Computed values

zinc-blende magnesium selenide (space group F-43m, no. 216), (110) biaxial strain, ε = +2% by DFT (r2SCAN) -> atomic volume 27 Å³/atom
HfGe (space group P63/mmc), started as NiAs type by DFT (r2SCAN) -> atomic volume 21 Å³/atom
Ta2Nb (space group I4/mmm, no. 139) by DFT-PBEsol -> atomic volume 18 Å³/atom
In3Al2PSb4 (space group R3m), +3% biaxial strain in the (0001) plane by DFT (r2SCAN) -> atomic volume 32 Å³/atom
SiS2 (space group Pnnm) by MACE-MPA-0 (machine-learned potential) (remark: doubtful: it relaxed to a cell whose proportions differ from the given one's by over 8%) -> atomic volume 19 Å³/atom; vs measured: SiS2 (I-42d): volume 21.34 Å³/atom (diffraction)
stannite copper zinc germanium sulfide, +1.6% uniaxial strain parallel to [001] by DFT (r2SCAN) -> atomic volume 19 Å³/atom
SrYIn4 (space group I-4m2, no. 119) by DFT (r2SCAN) -> atomic volume 30 Å³/atom
β-arsenic telluride, (0001) biaxial strain, ε = -1.6% by rVV10 -> atomic volume 29 Å³/atom; vs measured: unstrained As2Te3 (C2/m): volume 28.45 Å³/atom (diffraction)